## HfO2 (space group Pbca)
r2SCAN meta-GGA results
unit-cell parameter a: 5.162 Å
lattice parameter b: 5.292 Å
c-axis length: 10.14 Å
crystal density: 10.09 g/cc
nearest-neighbor distance averaged over all atoms: 2.094 Å
separation of the closest pair of atoms: 2.052 Å
experiment: a = 5.06, b = 10.017, c = 5.228 Å (diffraction, on the paper's own axes); HfO2 (phase not stated): density = 10.2 g/cm³

## CsCrAsPTe7 (space group P1)
PW91 results
remark: doubtful: the gap is so narrow that the bands may be inverted
harmonic mean of the directional hole effective masses: 0.720 m0